Ag15Br17ILi3 [P31m] was studied in a fit to the RPA's screening (on r²SCAN's bands), where its reciprocal screening length equals 1.21 Å⁻¹.
When CuSO4·H2O (P-1) is measured, the volume is 9.69 Å³/atom (100 K, diffraction). poitevinite (CuSO4·H2O) was studied in r2SCAN meta-GGA, where its cell volume per atom equals 10 Å3/atom.
Within r²SCAN, against HSE06's band edges, Li on Zn's site in CuMg4Zn12Be2AlTe20 [I-4] is found to have an ionisation energy of the defect's deepest level with respect to the closer band edge of 0.46 eV, an acceptor ionisation energy (E_A − E_V) of 0.46 eV, a classical barrier for nonradiative carrier capture of 4.26 eV and an acceptor-related photoluminescence band maximum ħω_max of 1.65 eV.
Within r2SCAN meta-GGA, Fe5MnSi4 [R-3m] (element: Fe) is found to have a maximum isomer shift difference Δδ between ⁵⁷Fe sites of 0.09 mm/s and a QS of ⁵⁷Fe of 0.36 mm/s.
N3SmW [Pna2_1] was studied in HSE06 hybrid DFT, where its heat of formation equals -1.0 eV per atom.
The (104) surface of As2CaPd2 [I4/mmm] was studied in r2SCAN meta-GGA, where its E_surf equals 0.7 J m⁻².
Within r2SCAN meta-GGA, As2Ga2S2Sr3 [R-3m] is found to have a crystallographic density D_x of 4.41 g/cm3, an energy above the lowest-energy combination of other phases of 18 meV per atom and a cohesive energy E_c of 4.04 eV per atom.
Ba4Mo5O20Tl [I-4] (spin-unpolarized) was studied in r²SCAN+U, where its cell volume per atom equals 16 Å3/atom.
Li2O4Te [Pbcn] was studied in r²SCAN+rVV10, where its bulk elastic modulus equals 90 GPa.
Within r2SCAN meta-GGA, Cs16F42H4La8ORb8 [P1] is found to have a cell volume per atom of 24 Å3/atom.
Within HSE06 hybrid DFT, CaCs2I4 [I4/mmm] is found to have a computed energy band gap of 4.8 eV.
Within HSEsol, BaNaO6SbZr [P4/nmm] is found to have a computed smallest valence-to-conduction band separation at the same k-point of 5.55 eV, a crystallographic density D_x of 5.93 g/cm3 and an energy above the lowest-energy combination of other phases of 0 meV per atom.
Within r²SCAN+rVV10, AsGa2LiS2 [I-4m2] is found to have a computed smallest valence-to-conduction band separation at the same k-point of 1.51 eV.
Within r2SCAN meta-GGA, the (0001) surface of NaO12Pb3SnV3 [P-3] is found to have an E_surf of 0.3 J m⁻².
The (011) surface of MgNbO3 [P-1] was studied in r2SCAN meta-GGA, where its E_surf equals 1.1 J m⁻².
Within r2SCAN meta-GGA, omeiite (OsAs2) [Pnnm] is found to have a heat of formation of -0.3 eV per atom.
Within r2SCAN meta-GGA, the (010) surface of ordered Hg0.5Cd1.5Ta2O7 [C2/m] is found to have an E_surf of 1.9 J m⁻².
A neutral vacancy on the nitrogen sublattice (VN) in BaBe2N2 [I4/mcm] was studied in r2SCAN meta-GGA, where its vacancy-induced Δμ_tot equals 0.00 μB.
The (111) surface of BNi3 [Pnma] (spin-unpolarized) was studied in r2SCAN meta-GGA, where its E_surf equals 2.6 J m⁻².
Within the study of doping limits (r²SCAN+rVV10, against HSE06's band edges), CdRh2S4 [Fd-3m] is found to have an E_F − E_V at the p-type doping limit of -0.09 eV and an n-type doping limit below the conduction band minimum of 0.00 eV.
The (101) surface of O4PRh [Pnma] was studied in r2SCAN meta-GGA, where its E_surf equals 0.9 J m⁻².
Within r2SCAN meta-GGA, O7Pb2Si2Zn [C2/c] is found to have a cell volume per atom of 14 Å3/atom.
CuIO4Te2 [Pca2_1] was studied in r²SCAN+rVV10, where its bulk elastic modulus equals 25 GPa.
Te2Th [Pnma] was studied in r2SCAN meta-GGA, where its computed energy band gap equals 0.4 eV.
Within r2SCAN meta-GGA, CSi [Pmc2_1] is found to have a magnetic moment of 0.0 μB per atom.
Within r2SCAN meta-GGA, BAs3N [P1] is found to have a heat of formation of -0.5 eV per atom.
Within r²SCAN+rVV10, ordered Sb2Te0.5Se2.5 [Pmn2_1] is found to have a heat of formation of -0.2 eV per atom.
CsNa2P11 [R32] (start: r²SCAN) was studied in G0W0@r²SCAN, where its smallest direct energy gap from single-shot GW with r²SCAN orbitals and eigenvalues equals 3.38 eV and its difference between the direct and fundamental band gaps (G0W0 from r2SCAN) equals 0.19 eV.
Within r2SCAN meta-GGA, BaBiO3 [P-3] is found to have a computed smallest valence-to-conduction band separation at the same k-point of 1.98 eV.
Ag8Mg6ReSc3Sn9 [Imm2] was studied in r2SCAN meta-GGA, where its computed energy band gap equals 0.0 eV.
Hf5N10Y4 [Cm] was studied in r2SCAN meta-GGA, where its heat of formation equals -1.9 eV per atom.
The (0001) surface of ScPo2 [P-3m1] was studied in vdW-DF-cx, where its E_surf equals 0.2 J m⁻².